## wurtzite AlSb (P63mc), (10-10) surface, 3.8 Å film
HSE06@PBE results
IP: 5.6 eV
lab value: AlSb (phase not stated): ionisation energy 5.22 eV (photothreshold)

## Rb$_2$ClI(110) surface (P4/mmm), slab thickness = 5.8 Å
r²SCAN results
IP: 5.6 eV

## rock-salt MgS(001) surface (Fm$\bar{3}$m), slab thickness = 12.9 Å
HSE06@PBE results
IP: 6.2 eV

## CuLaOSe(100) surface (P4/nmm), slab thickness = 8.1 Å
PBE results
IP: 3.6 eV

## CdI2-type HfSe$_2$, 2D sheet, 1L nanosheet
revPBE results
IP: 5.5 eV

## WSSe, neutral S vacancy (site 2 of 3) in a sheet, 27-atom cell
HSE06@PBE results
remark: doubtful
IP: 5.7 eV

## Y2CSe, (11-20) film, about 7 Å thick (on the ordered crystal's own axes)
PBEsol results
IP: 3.4 eV

## TiGeO$_4$(010) surface (Cmmm), slab thickness = 12.9 Å
PBE results
IP: 7.8 eV

## Al2TeSe, Bi substituting for Se in a sheet, 1 in 12
LDA results
remark: doubtful
IP: 5.3 eV

## orthorhombic GeS (Pnma), 2D sheet, N = 2 layers
HSE06@PBE results
IP: 5.2 eV
lab value: GeS (orthorhombic layered, Pnma): ionisation energy 5.74 eV (XPS)

## B1 RbF(001) surface, slab thickness = 14.0 Å
WC results
IP: 5.7 eV

## TiSnPb$_2$O$_6$(100) surface (I4/m), slab thickness = 11.4 Å
PBEsol results
IP: 5.9 eV

## TiSnO$_4$(110) surface (I4$_1$md), slab thickness = 9.5 Å
SCAN results
IP: 8.2 eV

## GaInCu$_2$O$_4$(10$\bar{1}$0) surface (P$\bar{3}$m1), slab thickness = 5.4 Å
PBEsol results
IP: 5.2 eV

## Mo$_3$SeS$_5$, 2D sheet
PBE results
remark: doubtful
IP: 5.9 eV

## SnGeSeTe (Pm), 2D sheet, N = 2 layers
rev-vdW-DF2 results
remark: doubtful
IP: 5.0 eV

## 1T-PtSe$_2$ (P$\bar{3}$m1), 2D sheet, N = 3 layers
MS2 results
IP: 4.8 eV

## YLaO$_3$, (010) thin film, about 8 Å thick, orientation given in the ordered crystal's axes, with lutetium in place of the outermost lanthanum
r²SCAN results
IP: 4.8 eV

## Bi5SbTe9, sheet
rev-vdW-DF2 results
IP: 5.4 eV

## Sc$_2$GeHfO$_7$(010) surface (Cm), slab thickness = 8.8 Å
r²SCAN results
IP: 7.0 eV

## InN (F-43m), (110) surface, 12.5 Å film
PBE+rVV10L results
IP: 5.2 eV

## AlGa$_5$N$_6$(10$\bar{1}$0) surface (P31m), slab thickness = 14.4 Å
PBE results
IP: 5.9 eV

## Ge2Al2S5 (P-3m1), sheet, 1 layer
MS2 results
IP: 5.5 eV

## Sr2HfZrO6 (I4/m), (100) surface, 5.7 Å film
optB88-vdW results
IP: 5.2 eV

## GeC$_5$(11$\bar{2}$0) surface (P3m1), slab thickness = 8.3 Å
SCAN results
IP: 5.1 eV

## β-Ga$_2$O$_3$(100) surface (C2/m), slab thickness = 18.2 Å
r²SCAN results
IP: 7.4 eV

## rock-salt AgCl(001) surface, slab thickness = 16.3 Å
r²SCAN results
IP: 5.7 eV
lab value: AgCl (Fm-3m): ionisation energy 6 eV (photoemission threshold)

## YScInN3 (I4mm), (110) surface, 7.0 Å film
r²SCAN results
IP: 3.8 eV

## ScGeSbTe$_4$ (R3m), 2D sheet, 1L nanosheet
rev-vdW-DF2 results
remark: doubtful
IP: 5.1 eV

## PbCdSSe(11$\bar{2}$0) surface (R3m), slab thickness = 6.1 Å
PBE results
IP: 5.1 eV

## AlInPAs(11$\bar{2}$0) surface (R3m), slab thickness = 16.3 Å
PBE+D3(BJ) results
IP: 4.9 eV

## Sc$_2$O$_3$(0001) surface (R$\bar{3}$c), slab thickness = 7.1 Å
PBEsol results
IP: 8.4 eV